First-principles data

| formula | symmetry | system | experiment | functional | remark | result |
|---|---|---|---|---|---|---|
| Sc₃Co₂Ga | P4/mmm, No. 123 | FM spin arrangement | - | DFT-PBEsol | - | lattice constant a 3.137 Å; lattice constant c 9.653 Å; density 5.637 g/cm³; mean distance to the nearest neighbour 2.697 Å |
| CoPt₂Cu₃ | Pmmm, No. 47 | - | - | DFT-PBEsol | - | lattice constant a 2.676 Å; lattice constant b 3.562 Å; lattice constant c 7.910 Å; density 14.09 g/cm³; mean distance to the nearest neighbour 2.554 Å; shortest distance from Cu to its first shell of neighbours 2.485 Å |
| Mn₁₂Si₅ | R32, No. 155 | - | - | DFT (r2SCAN) | - | lattice constant a 6.966 Å; lattice constant c 16.06 Å; density 5.903 g/cm³; mean distance to the nearest neighbour 2.449 Å |
| Ca₃PtPd₈ | R-3m, No. 166 | - | - | DFT (r2SCAN) | - | lattice constant a 5.344 Å; lattice constant c 26.58 Å; density 8.840 g/cm³; mean distance to the nearest neighbour 2.768 Å |
| IrSbTe | P2₁3, No. 198 | - | a = 6.397 Å (pyrite type, 298 K, ordered), density = 11.2 g/cm³ (pyrite type, 298 K, ordered, X-ray density) | hybrid DFT (HSE06) | - | lattice constant a 6.403 Å; density 11.17 g/cm³; mean distance to the nearest neighbour 2.650 Å; shortest distance from Ir to its first shell of neighbours 2.643 Å; longest distance from Ir to its first shell of neighbours 2.663 Å |
| BaAg2GeSe3S | Cm | -1.5% biaxial strain in the (010) plane | - | DFT (r2SCAN) | - | lattice constant a 8.231 Å; lattice constant b 10.17 Å; lattice constant c 6.372 Å; density 5.626 g/cm³; mean distance to the nearest neighbour 2.502 Å; shortest distance from Ag to its first shell of neighbours 2.618 Å |
| CrAg₃Te₄ | P-43m, No. 215 | - | - | DFT (r2SCAN) | - | lattice constant a 6.451 Å; density 5.481 g/cm³; mean distance to the nearest neighbour 2.668 Å |
| BT2 | C2/m, No. 12 | external pressure of 4 GPa | BaTi2O5 (monoclinic, C2) at ambient pressure: density = 5.2 g/cm³ (single crystal) | DFT (r2SCAN) | - | lattice constant a 16.85 Å; lattice constant b 3.877 Å; lattice constant c 9.358 Å; density 5.240 g/cm³; mean distance to the nearest neighbour 1.969 Å; shortest distance from O to its first shell of neighbours 1.726 Å |
| Mg3Y4Sn | R-3m | - | - | DFT (r2SCAN) | - | lattice constant a 5.336 Å; lattice constant c 26.16 Å; density 4.227 g/cm³; mean distance to the nearest neighbour 3.218 Å; shortest distance from Sn to its first shell of neighbours 3.236 Å; longest distance from Sn to its first shell of neighbours 3.262 Å |
| Hf₂N₂O | C2/m, No. 12 | - | - | DFT (r2SCAN) | - | lattice constant a 13.59 Å; lattice constant b 3.239 Å; lattice constant c 8.124 Å; density 11.36 g/cm³; mean distance to the nearest neighbour 2.114 Å; β of the conventional cell 100.4 ° |
| Sr₂Ca₄SeTe₅ | C2/m, No. 12 | - | - | hybrid DFT (HSE06) | - | lattice constant a 7.860 Å; lattice constant b 13.62 Å; lattice constant c 7.855 Å; density 4.408 g/cm³; mean distance to the nearest neighbour 3.141 Å; β of the conventional cell 109.5 ° |
| hexagonal Ni₃Sn | - | - | a = 5.29, c = 4.24 Å (DO19) | DFT (r2SCAN) | - | lattice constant a 5.250 Å; lattice constant c 4.210 Å; density 9.741 g/cm³; mean distance to the nearest neighbour 2.541 Å; shortest distance from Ni to its first shell of neighbours 2.512 Å; longest distance from Ni to its first shell of neighbours 2.738 Å |
| Au₆InSb | Pmm2, No. 25 | uniaxial [100] strain of +3% | - | DFT (r2SCAN) | - | lattice constant a 5.103 Å; lattice constant b 5.923 Å; lattice constant c 5.047 Å; density 15.44 g/cm³; mean distance to the nearest neighbour 2.883 Å; shortest distance from Sb to its first shell of neighbours 2.865 Å |
| B₂Al₅As₄Bi₃ | R3m, No. 160 | external pressure of 1 GPa | - | DFT (r2SCAN) | - | lattice constant a 4.025 Å; lattice constant c 70.20 Å; density 5.480 g/cm³; mean distance to the nearest neighbour 2.420 Å; shortest distance from B to its first shell of neighbours 2.358 Å; longest distance from B to its first shell of neighbours 2.447 Å |
| C7H5Br2NO2 | P-1 | -1% uniaxial strain along [010] | C7H5Br2NO2 (P-1): a = 4.259, b = 8.674, c = 12.083 Å (single crystal, 293 K, single-crystal X-ray diffraction, on the paper's own axes) | r2SCAN+D3(BJ) | - | lattice constant a 4.297 Å; lattice constant b 8.586 Å; lattice constant c 11.74 Å; density 2.406 g/cm³; mean distance to the nearest neighbour 1.238 Å; shortest distance from Br to its first shell of neighbours 1.890 Å |
| ordered ZnInAsSe₀.₅S₀.₅ | Pm, No. 6 | - | - | DFT (r2SCAN) | - | lattice constant a 8.253 Å; lattice constant b 4.154 Å; lattice constant c 11.69 Å; density 5.150 g/cm³; mean distance to the nearest neighbour 2.479 Å; β of the conventional cell 90.57 ° |
| TiNb₉ | P4/mmm, No. 123 | - | - | DFT (r2SCAN) | - | lattice constant a 3.299 Å; lattice constant c 16.42 Å; density 8.215 g/cm³; mean distance to the nearest neighbour 2.843 Å |
| Ti₂FeCo₂ | Immm, No. 71 | uniaxial [001] strain of -2% | - | DFT-PBEsol | - | lattice constant a 3.918 Å; lattice constant b 4.687 Å; lattice constant c 6.882 Å; density 7.080 g/cm³; mean distance to the nearest neighbour 2.305 Å; shortest distance from Fe to its first shell of neighbours 2.316 Å |
| PtRhNiAl₃ | P4mm, No. 99 | - | - | DFT (r2SCAN) | - | lattice constant a 2.938 Å; lattice constant c 9.128 Å; density 9.220 g/cm³; mean distance to the nearest neighbour 2.544 Å; shortest distance from Pt to its first shell of neighbours 2.641 Å; longest distance from Pt to its first shell of neighbours 3.131 Å |
| Mg₄TaNbO₉ | P3c1, No. 158 | - | - | DFT (r2SCAN) | - | lattice constant a 5.151 Å; lattice constant c 14.01 Å; density 5.314 g/cm³; mean distance to the nearest neighbour 1.962 Å |
| TiSn₃SSe₇ | P3m1, No. 156 | (0001) biaxial strain, ε = +0.75% | - | HSE06+D3 | - | lattice constant a 3.758 Å; lattice constant c 24.99 Å; density 5.372 g/cm³; mean distance to the nearest neighbour 2.646 Å; shortest distance from Se to its first shell of neighbours 2.592 Å; longest distance from Se to its first shell of neighbours 2.685 Å |
| Y₄FeRuCo₂ | Pm, No. 6 | (010) biaxial strain, ε = +0.75% | - | DFT-PBEsol | - | lattice constant a 5.471 Å; lattice constant b 3.860 Å; lattice constant c 8.036 Å; density 6.438 g/cm³; mean distance to the nearest neighbour 2.554 Å; shortest distance from Fe to its first shell of neighbours 2.195 Å |
| Sr₃TiFe₂O₉ | P4/mmm, No. 123 | uniaxial [110] strain of +0.8% | - | DFT (r2SCAN) | - | lattice constant a 3.878 Å; lattice constant c 11.55 Å; density 5.414 g/cm³; mean distance to the nearest neighbour 2.083 Å; shortest distance from Ti to its first shell of neighbours 1.939 Å; longest distance from Ti to its first shell of neighbours 1.962 Å |
| D03 trimanganese silicide | - | uniaxial [111] strain of +0.5% | unstrained Mn3Si (Fm-3m): a = 5.722 Å (diffraction); unstrained Mn3Si (cubic, Fm-3m): density = 6.6 g/cm³ (theoretical density) | DFT-PBEsol | doubtful | lattice constant a 5.571 Å; density 7.412 g/cm³; mean distance to the nearest neighbour 2.409 Å; shortest distance from Mn to its first shell of neighbours 2.409 Å; longest distance from Mn to its first shell of neighbours 2.422 Å; mean transverse strain -0.116 % |
| MgZnO2 | P3m1 | -1.5% uniaxial strain along [11-20] | - | DFT (r2SCAN) | - | lattice constant a 3.264 Å; lattice constant c 5.154 Å; density 4.292 g/cm³; mean distance to the nearest neighbour 1.967 Å; shortest distance from Mg to its first shell of neighbours 1.957 Å; longest distance from Mg to its first shell of neighbours 1.978 Å |
| Ag2CuPO4 | P1 | -1.6% uniaxial strain along [001] | - | hybrid DFT (HSE06) | - | lattice constant a 4.931 Å; lattice constant b 4.939 Å; lattice constant c 5.386 Å; density 5.910 g/cm³; mean distance to the nearest neighbour 1.787 Å; shortest distance from Ag to its first shell of neighbours 2.329 Å |
| ordered CuIn₀.₅Ga₀.₅O₂ | R-3m, No. 166 | - | - | hybrid DFT (HSE06) | - | lattice constant a 3.144 Å; lattice constant c 69.25 Å; density 6.315 g/cm³; mean distance to the nearest neighbour 1.908 Å |
| YBrClI | P-1, No. 2 | uniaxial [010] strain of -1% | - | r2SCAN+D3(BJ) | - | lattice constant a 7.942 Å; lattice constant b 7.877 Å; lattice constant c 7.976 Å; density 4.509 g/cm³; mean distance to the nearest neighbour 2.844 Å; shortest distance from Cl to its first shell of neighbours 2.694 Å |
| MnCoNi₁₄ | Amm2, No. 38 | uniaxial [010] strain of -1.2% | - | DFT (r2SCAN) | - | lattice constant a 8.112 Å; lattice constant b 4.886 Å; lattice constant c 8.609 Å; density 9.107 g/cm³; mean distance to the nearest neighbour 2.439 Å; shortest distance from Co to its first shell of neighbours 2.439 Å |
| ScSe₃ | Cmcm, No. 63 | uniaxial [010] strain of +1.2% | - | r2SCAN+D3(BJ) | - | lattice constant a 3.783 Å; lattice constant b 23.67 Å; lattice constant c 3.783 Å; density 5.527 g/cm³; mean distance to the nearest neighbour 2.736 Å; shortest distance from Sc to its first shell of neighbours 2.797 Å |
| La3NbO7 | Cmcm | - | a = 11.176, b = 7.639, c = 7.761 Å (polycrystal, X-ray diffraction, on the paper's own axes) | DFT (r2SCAN) | - | lattice constant a 11.20 Å; lattice constant b 7.561 Å; lattice constant c 7.784 Å; density 6.267 g/cm³; mean distance to the nearest neighbour 2.160 Å |
| Ta₄W | I4/m, No. 87 | - | - | DFT (r2SCAN) | - | lattice constant a 7.350 Å; lattice constant c 3.255 Å; density 17.14 g/cm³; mean distance to the nearest neighbour 2.782 Å |